LiCuS (P-42m, no. 111) / PET-OMat-S (machine-learned potential) / ΔH_f: -0.72 eV atom⁻¹
zinc-blende InP, [110], [001] shear strain component = +2.4% / DFT-PBEsol / strain energy: 1.980 meV per atom / tangential stress: 1.036 GPa
K3Mn2FeO6 (P-1, no. 2) / DFT-r2SCAN / highest spin magnetic moment among all atomic sites: 4.000 Bohr magnetons
WSeTe, 2D form, biaxially strained in plane by -1% / DFT-PBE (remark: doubtful) / ionization potential: 5.24 eV
NbWMo2Se8 (P-6m2, no. 187), -0.75% uniaxial deformation along [1-100] / r2SCAN+rVV10 / cell parameter a: 3.330 Å / c-axis length: 26.12 Å / mass density: 7.251 g cm⁻³ / mean distance to the closest neighbouring atom: 2.543 Å / d_min(Mo–first shell): 2.532 Å / longest Mo bond length in the first coordination shell: 2.539 Å
ordered Ge2.5Sn0.5N4 (Pm, no. 6), (100) in-plane biaxial strain of -1% / DFT-PBE / volume: 13.2 Å³ per atom
ordered AlSe0.75S0.25 (P3m1, no. 156), -1.5% biaxial (0001) strain at constant perpendicular cell length / DFT (LDA) / calculated minimum direct band gap: 2.254 eV
NdV8Pd4 (I4/mmm, no. 139) / DFT-PBE / cell parameter a: 8.844 Å / c-axis length: 5.269 Å
HfTiGeSi3 (C2, no. 5), -2.4% biaxial (010) strain at constant perpendicular cell length / PET-OMat-S (machine-learned potential) / strain energy: 22.77 meV per atom / mean in-plane stress σ_∥ (positive = tensile): -10.27 GPa
Ca3In (Fm-3m, no. 225), (111) in-plane biaxial strain of +1.5% / CHGNet 0.3.0 (machine-learned potential) / min. optical phonon freq. at Γ (imag. as negative): 62.04 cm-1
YInGa2O6 (Cm, no. 8) / DFT-PBEsol (remark: doubtful) / directional harmonic mean hole mass ⟨1/m_h*⟩⁻¹: 1.507 m0
Ta2O5 (I4/mmm, no. 139) / DFT-PBE (remark: doubtful) / directional harmonic mean hole mass ⟨1/m_h*⟩⁻¹: 1.547 m0
SbBN2 (P-6m2, no. 187) / SevenNet-l3i5 (machine-learned potential) (remark: doubtful: it includes the strain energy of another functional's geometry) / ΔH_f: 1.59 eV atom⁻¹
MgZnSe2 (R-3m), +1% uniaxial strain along [0001] / DFT-PBE / calculated band gap E_g: 0.27 eV
TaWTe4, 2D form / DFT-PBE / mean distance to the closest neighbouring atom: 2.754 Å / thickness between the outermost atoms: 3.808 Å / cell parameter a: 3.606 Å / cell length b: 6.248 Å / mean bond length between the Te site and its 3 nearest neighbours: 2.777 Å
CdHgZnTe3 (P3m1, no. 156) / Stillinger-Weber (force field) (remark: without LO-TO splitting) / ω_max(Γ): 263 cm-1
Hg2Zn2S3Se (P3m1, no. 156) / DFT-r2SCAN / bulk elastic modulus: 63 GPa
ordered Hf0.25Zr0.75O2 (P-4m2, no. 115), +1.6% biaxial (001) strain at constant perpendicular cell length / DFT-r2SCAN / strain energy: 10.14 meV per atom / mean in-plane stress σ_∥ (positive = tensile): 9.213 GPa
Ba2ScSbO6 (P4/mmm, no. 123) / DFT-r2SCAN / ΔH_f: -2.87 eV atom⁻¹
GeSb2Se4, 2D form / HSE06@PBE / calculated minimum direct band gap: 0.736 eV
SiC (Imm2, no. 44) / DFT-PBE / G_VRH: 131.2 GPa / E_Hill: 317.6 GPa / VRH Poisson's ratio: 0.211 / v_L (polycrystal): 11.12 km/s / transverse acoustic velocity v_T in polycrystalline form: 6.732 km/s; vs measured: SiC (phase not stated): shear modulus 187 GPa (ceramic), longitudinal speed of sound 11.73 km/s (ultrasonic), transverse speed of sound 7.49 km/s; SiC (α, P63mc): Young's modulus 466 GPa (ceramic, sintered, Hexoloy); SiC (α, wurtzite, P63mc): Poisson's ratio 0.16
NaInW2O8 (P2/c, no. 13), P2/c ordering, 0% unlike pairs / DFT (LDA) / cell parameter a: 9.959 Å / cell length b: 5.760 Å / c-axis length: 5.005 Å / mass density: 7.328 g cm⁻³ / mean distance to the closest neighbouring atom: 1.893 Å / β angle of the conventional unit cell: 90.97 degrees; vs measured: NaInW2O8 (P2/c): a = 10.08, b = 5.81, c = 5.03 Å (X-ray diffraction, on the paper's own axes), density 7.14 g/cm³ (X-ray density, X-ray diffraction)
MoReSe4, sheet, -0.75% biaxial strain in its plane / DFT-PBEsol / average DOS within approximately ±0.2 eV of the Fermi level: 0.405 states/eV per atom / strain energy: 1.253 meV per atom / mean normal membrane stress (tension positive): -0.913 N/m
CuTe, 2D form, biaxially strained in plane by +4.5% / DFT-PBE / average DOS within approximately ±0.2 eV of the Fermi level: 0.458 states/eV per atom / strain energy: 21.48 meV per atom / mean normal membrane stress (tension positive): 2.165 N/m